Fe4RuTi5 (P4/mmm) by GGA-PBEsol => V/N 12.7 Å³ per atom
cubic Mg2Si, +0.8% uniaxial strain along [111] by PET-MAD-S 1.6 (machine-learned potential) (remark: without LO-TO splitting) => ω_max(Γ) 284 1/cm; vs experimental value: unstrained Mg2Si (Fm-3m): highest zone-centre phonon 267 cm⁻¹ (at 300 K)
PtS2 (R-3m), at 4 GPa by HSE06+D3 => V/N 19.9 Å³ per atom; vs experimental value: PtS2 (P-3m1) at ambient pressure: volume 18.26 Å³/atom (diffraction)
Hf4CN3 (C2/c), +1.5% shear strain between [010] and [100] by optB88-vdW => density of states within about 0.4 eV of the Fermi energy 0.266 states/eV per atom
Fe3Co3Pd2 (P4mm), at 9 GPa by TM => net magnetic moment μ 1.76 μ_B/atom
Ni2CoTa (I4/mmm) by RPA@r2SCAN => ΔE relative to Amm2 29.38 meV per atom
Al3CuP2S2 (P-4m2) by GGA-PBEsol => elastic stiffness coefficient c13 70.27 GPa, elastic stiffness coefficient c33 119.7 GPa, elastic stiffness coefficient c44 49.92 GPa, VRH Poisson's ratio 0.307, polycrystalline P-wave velocity 6.943 km s⁻¹, polycrystalline transverse sound velocity 3.660 km s⁻¹
AlPtMg2 (P6_3/mmc) by TPSS => V/N 17.9 Å³ per atom
CaMnRhP2 (I-4m2) by MACE-MPA-0 (machine-learned potential) => Voigt–Reuss–Hill shear modulus 61.00 GPa, E_VRH 148.2 GPa, elastic stiffness coefficient c11 210.5 GPa, elastic stiffness coefficient c12 43.49 GPa, elastic stiffness coefficient c13 52.63 GPa, elastic stiffness coefficient c33 101.5 GPa
Cd3SbBr3 (Pm-3m), -1.2% biaxial strain in the (111) plane by HSE => density of states within about 0.2 eV of the Fermi energy 0.080 states/eV per atom
Pt2MnZr (Pmmm), +0.5% biaxial strain in the (001) plane by GGA-PBEsol (remark: not the ground state) => V/N 15.5 Å³ per atom
HgLi2SiS2Se2 (Fmm2) by GGA-PBEsol (remark: doubtful) => harmonic mean of the directional hole effective masses 0.973 m₀
TiPbAs2O8 (C2/m), +4.5% biaxial strain in the (010) plane by GGA-PBEsol => computed electronic band gap 2.33 eV
AgAuCl6 (P312) by PET-MAD-S 1.6 (machine-learned potential) => V/N 23.7 Å³ per atom
Cs2SiS3 (C2/m), +3% uniaxial strain along [100] by HSE (remark: doubtful) => harmonic mean of the directional hole effective masses 2.438 m₀
BeAs2 (C2/c), +1.6% biaxial strain in the (001) plane by r²SCAN => average electron effective mass 0.16 m₀
Ga3InAlN5 (R3m) by r²SCAN (remark: doubtful) => harmonic mean of the directional hole effective masses 0.712 m₀
Al5CuCo4 (P4/mmm) by optB86b-vdW (remark: doubtful: it includes the strain energy of another functional's geometry) => formation energy -0.54 eV per atom
Al4Ga2LuP7 (Imm2), at 1 GPa by GGA-PBEsol => V/N 21.2 Å³ per atom
MgSr4Ba (Amm2) by r²SCAN => formation energy 0.06 eV per atom
MgSiSe3 (C2/c) by GGA-PBEsol => harmonic mean of the directional hole effective masses 1.129 m₀
Al3In4N2Sb5 (R3m) by MS0 => density of states within about 0.4 eV of the Fermi energy 0.121 states/eV per atom
C14H12Ag2F6N4O4 (P-1) by r2SCAN+rVV10 => formation energy -0.59 eV per atom
Ni3Hf3Ge2Si (P-62m), +2.4% biaxial strain in the (10-10) plane by GGA-PBEsol => density of states within about 0.2 eV of the Fermi energy 0.505 states/eV per atom, strain-induced change in total energy 13.36 meV per atom, half-trace of the in-plane stress tensor (compression negative) 5.921 GPa
WHfZr2N4 (C2/m) by SevenNet-l3i5 (machine-learned potential) => V/N 11.7 Å³ per atom
NaBa4Ta3O12 (Im-3m), +3% shear strain between [110] and [001] by HSE => ⟨d_NN⟩ 2.161 Å, shortest O nearest-neighbour distance 1.888 Å, d_max from O to its first coordination shell 2.069 Å
PdGe2 (Cmce) by vdW-DF2 => density of states within about 0.4 eV of the Fermi energy 0.351 states/eV per atom
Cu2LiNa2FrP2 (C2/m) by r²SCAN => optical transition energy (median) 3.225 eV
CH4P2Se (P2_12_12), at 0.5 GPa by DFT-LDA => V/N 12.9 Å³ per atom
Zn2RbI5 (C2) by SevenNet-l3i5 (machine-learned potential) (remark: without LO-TO splitting) => ω_max(Γ) 194 1/cm
NbRu4Al3 (Cmmm) by PET-MAD-S 1.6 (machine-learned potential) => V/N 14.0 Å³ per atom
Pt5LuAs (P4/mmm) by PET-OMat-S (machine-learned potential) => V/N 17.0 Å³ per atom